Simulation summary

1. CdAg2GeS4 (Pna2_1, No. 33), Sn at the Ge position, 1 out of 4: DD-RSH-CAM theoretical largest energy gap near the Fermi level 2.270 eV, theoretical HOMO-LUMO gap 2.270 eV [measured: undoped CdAg2GeS4 (Pna21): band gap 2.32 eV (UV/vis/NIR diffuse reflectance)]
2. ZnAuTi4 (P4/mmm, No. 123), Zr at the Ti position (next to 8 Ti and 4 Zn), 1 out of 16: r2SCAN lattice parameter a 3.059 angstrom, unit-cell edge length c 10.74 angstrom, average bond length at the dopant site (12 nearest neighbors) 2.946 angstrom, ΔV/V (per-atom volumes) 1.564 %
3. ordered Ba0.5Sr0.25Ca0.25 (F-43m, No. 216): HSE06 average DOS within approximately ±0.4 eV of the Fermi level 1.213 states/eV per atom
4. CoPd (P3m1): PBEsol+DMFT largest screened d-shell local moment in the paramagnetic phase 1.775 Bohr magnetons, largest instantaneous d-electron local moment 1.955 Bohr magnetons